Computed values

## CeCoO3 (R-3c, rhombohedral)
PET-OMat-S (machine-learned potential) results
remark: without LO-TO splitting
highest zone-center phonon frequency: 622 cm⁻¹

## GeHfO4 (F-43m)
MACE-MPA-0 (machine-learned potential) results
lowest optical phonon at the zone centre (negative if imaginary): -57.04 cm⁻¹

## MgZnO2 (R3m, rhombohedral), P = 2 GPa
PBEsol results
hole mass (harmonic mean over directions): 0.783 m_e

## SiO2 (P6222), +1% uniaxial strain along [0001], other dimensions held
non-SCC DFTB (tight binding) results
remark: without LO-TO splitting
highest zone-center phonon frequency: 1200 cm⁻¹
experimental value: unstrained SiO2 (P42/mnm): highest zone-centre phonon 966.2 cm⁻¹ (Raman)

## Si (Ia-3, cubic)
PBEsol results
volume: 18.0 Å³ per atom
experimental value: volume 18.26 Å³/atom (diffraction)

## Li4TeSeO8 (Amm2, orthorhombic), (001) plane strained biaxially by +3%
PBEsol results
lattice constant a: 6.462 Å
lattice constant b: 6.014 Å
lattice constant c: 8.532 Å
density: 3.629 g/cm³
mean distance to the nearest neighbour: 1.814 Å
shortest distance from Se to its first shell of neighbours: 1.668 Å

## Ge2As2Te5 (P-3m1, trigonal), uniaxial ε_[11-20] = +3%, ε_⊥ = 0
rev-vdW-DF2 results
remark: doubtful: the gap is so narrow that the bands may be inverted
hole mass (harmonic mean over directions): 0.190 m_e

## TiPtS2Se2 (P2/m, monoclinic), at the lattice parameters of SnPtS2Se2
PBE+D3(BJ) results
remark: without LO-TO splitting
highest zone-center phonon frequency: 286 cm⁻¹